Simulation summary

orthorhombic KPPb (space group Imma, no. 74)
functional: r2SCAN
volume: 27.9 Å³ per atom

skippenite (Bi2Se2Te) (space group R-3m)
functional: PBE+D3(BJ)
volume: 29.8 Å³ per atom
expt.: volume = 29.43 Å³/atom (diffraction)

orthorhombic Al3As4Ga (space group Amm2, no. 38)
functional: r2SCAN
volume: 22.9 Å³ per atom

orthorhombic GeSi3 (space group Fmm2, no. 42)
functional: PET-OMAD-S (machine-learned potential)
volume: 21.8 Å³ per atom